Simulation summary

[DFT (PBE)] NaB5C [P4/nmm]: computed minimum direct band gap = 1.48 eV
[HSEsol] ZnCuBS₃ [#9]: computed minimum direct band gap = 2.79 eV, ρ = 4.21 g/cm³, formation energy with respect to competing phases = 39 meV/atom
[hybrid DFT (HSE06)] TlTa(BO3)2 [P-3]: computed minimum direct band gap = 4.61 eV
[hybrid DFT (HSE06)] ordered Mg₀.₅Cd₀.₅S [#216]: computed minimum direct band gap = 3.04 eV
[DFT (PBE)] RbFe₂O₄H [#40]: computed minimum direct band gap = 1.41 eV
[hybrid DFT (HSE06)] PbAsF₉ [#15]: computed minimum direct band gap = 4.41 eV
[r²SCANh] MgTiO₂ (magnesium titanium oxide) [#194]: computed minimum direct band gap = 2.16 eV, ρ = 4.67 g/cm³, formation energy with respect to competing phases = 49 meV/atom
[hybrid DFT (HSE06)] MgGa₂Se₄ (magnesium gallium selenide) [#7]: computed minimum direct band gap = 2.94 eV [expt.: MgGa2Se4 (defect chalcopyrite-like, tetragonal, I-4): band gap = 2.96 eV (powder, 300 K, UV-Vis-NIR diffuse reflectance)]
[hybrid DFT (HSE06)] CsLaSe₂ (cesium lanthanum selenide) [#166]: computed minimum direct band gap = 3.28 eV, ρ = 4.90 g/cm³
[hybrid DFT (HSE06)] RhNbO4 [Cmm2]: computed minimum direct band gap = 2.08 eV
[r²SCAN+rVV10] KPdAlCl₆ (potassium palladium aluminum chloride) [#11]: computed minimum direct band gap = 1.61 eV
[hybrid DFT (HSE06)] Rb₃SeBr [#166]: computed minimum direct band gap = 2.99 eV
[r²SCAN+rVV10] FeNbO₄ (iron niobium oxide) [#12]: computed minimum direct band gap = 1.93 eV [expt.: FeNbO4 (alloy, Pbcn): band gap = 2.08 eV (photoelectrochemical spectral response)]
[r²SCAN+U+rVV10] BeI2 [P42/nmc]: computed minimum direct band gap = 3.47 eV
[DFT (r2SCAN)] half-Heusler RuNbSb [#216]: computed minimum direct band gap = 1.77 eV
[hybrid DFT (HSE06)] RbLiLa2S4 [R-3m]: computed minimum direct band gap = 3.64 eV